Simulation summary

With SCAN, we obtain for ordered Ba0.5Ca0.5ZrO3 (#121) an electron effective mass of 0.99 m_e.
Calculations on InB2Sb3 (#156) with DFT (PBE) yield a volume of 23.4 Å³/atom.
Calculations on ordered Hf0.5Zr0.5O2 (#166) (at 4.5 gigapascals) with AM05 yield an electron effective mass of 0.81 m_e.
Calculations on ordered Al0.75In0.25 (#221) (under biaxial strain of +1.5% in the (111) plane, other dimensions fixed) with DFT-LDA (remark: without LO-TO splitting) yield a highest zone-center phonon of 236 cm-1.
With rSCAN, we obtain for Li2AuAgCd4 (#160) a density of states within about 0.2 eV of the Fermi level of 0.274 states/eV per atom.
With rev-vdW-DF2, we obtain for ordered HfS0.25Se1.75 (#156) (+1% biaxial strain parallel to (0001)) (remark: doubtful) a lattice constant c of 24.55 Å.
Calculations on WMo2N3 (P-6m2) (+2% biaxial strain in the (11-20) plane, other dimensions held) with r2SCAN meta-GGA (remark: doubtful) yield an energy relative to the unstrained cell of 21.98 meV/atom.
With PBE0@PBE, we obtain for Ca3AsBr3 (#221) (in the Ca3AsCl3 lattice) a theoretical band gap of 3.06 eV.
Calculations on La2TiMnO6 (#123) with PBE+U yield a magnetic moment of 0.42 μB/atom.
Calculations on ordered Mg0.25Zn0.75S (#156) with HSE06 hybrid DFT yield a theoretical smallest direct gap of 3.590 eV. When Mg0.25Zn0.75S (alloy, P63mc) is measured, the band gap is 3.95 eV (film, 300 K, optical transmission).
Calculations on RuPt2NiGe4 (#6) (under uniaxial strain of -1.5% in the [010] direction) with DFT (PBEsol) yield a longest distance from Ru to its first shell of neighbours of 2.997 Å and a mean transverse strain of 0.597 %.
Calculations on ordered Cd0.5Hg0.5S0.5Se0.5 (#156) with PW91 yield a lowest optical phonon at the zone centre (negative if imaginary) of 27.93 cm⁻¹.